Computed values

With DFT-PBE, we obtain for ZnTe (F-43m) (remark: without LO-TO splitting) a highest Γ-point phonon frequency of 172 cm⁻¹. In the lab, it shows a highest zone-centre phonon of 177 cm⁻¹ (zinc blende, single crystal, 300 K, off-resonance Raman).
Calculations on hexagonal Ca2H3NO6 (P-62m, #189) with r2SCAN+D3(BJ)-ATM (remark: without LO-TO splitting) yield a highest Γ-point phonon frequency of 3837 cm⁻¹.
With DFT-PBEsol, we obtain for orthorhombic AlAsPSc (Pmn2_1, #31) (at the lattice parameters of InAlPAs) (remark: without LO-TO splitting) a highest Γ-point phonon frequency of 394 cm⁻¹.
With PET-OMat-S (machine-learned potential), we obtain for A15 SiTa3 (remark: without LO-TO splitting) a highest Γ-point phonon frequency of 248 cm⁻¹.
With DFT-PBEsol, we obtain for GaAl3N4 (P-43m) (+1.8% shear strain between [001] and [110]) (remark: without LO-TO splitting) a highest Γ-point phonon frequency of 704 cm⁻¹.
With DFT-PBEsol, we obtain for cubic AsNa3Se4 (I-43m, #217) (at the lattice parameters of Na3PSe4) (remark: without LO-TO splitting) a highest Γ-point phonon frequency of 280 cm⁻¹.
Calculations on tetragonal C2SiTi (P-4m2, #115) with MACE-MPA-0 (machine-learned potential) (remark: without LO-TO splitting) yield a highest Γ-point phonon frequency of 520 cm⁻¹.
Calculations on γ-CMo (P-6m2, #187) (uniaxial [0001] strain of +0.5%) with DFT (LDA) (remark: without LO-TO splitting) yield a highest Γ-point phonon frequency of 620 cm⁻¹.
Calculations on B3 MgSe with DFT (LDA) (remark: without LO-TO splitting) yield a highest Γ-point phonon frequency of 279 cm⁻¹.
Calculations on tetragonal N2TaTi (P4/mmm, #123) (+1.6% (001) biaxial strain) with CHGNet 0.3.0 (machine-learned potential) (remark: without LO-TO splitting) yield a highest Γ-point phonon frequency of 355 cm⁻¹.
Calculations on orthorhombic In3Pd (Immm, #71) with MACE-MPA-0 (machine-learned potential) (remark: without LO-TO splitting) yield a highest Γ-point phonon frequency of 171 cm⁻¹.
Calculations on cubic ReRuTa2 (Fm-3m, #225) with MS2 (remark: without LO-TO splitting) yield a highest Γ-point phonon frequency of 195 cm⁻¹.
Calculations on cubic AlTa4Te8 (F-43m, #216) with SevenNet-l3i5 (machine-learned potential) (remark: without LO-TO splitting) yield a highest Γ-point phonon frequency of 278 cm⁻¹.
With DFT-PBEsol, we obtain for hexagonal AlI3O9 (P6_3, #173) (remark: without LO-TO splitting) a highest Γ-point phonon frequency of 797 cm⁻¹.
With PET-MAD-S 1.6 (machine-learned potential), we obtain for cubic LuMgOsY (F-43m, #216) (remark: without LO-TO splitting) a highest Γ-point phonon frequency of 274 cm⁻¹.
With DFT-PBEsol, we obtain for FeSeS (Pmn21) (+2.4% biaxial strain in the (100) plane, other dimensions held) (remark: without LO-TO splitting) a highest Γ-point phonon frequency of 375 cm⁻¹.